Simulation summary

Formula & Symmetry & Functional & Cell volume per atom [Å3/atom] & experimental value \\
\hline
cubic Al3Zr & - & LDA & 16.5 & Al3Zr (I4/mmm): volume 17.34 Å³/atom (diffraction) \\
Pd2GaAl2 & C2/m & HSE12s & 15.9 & - \\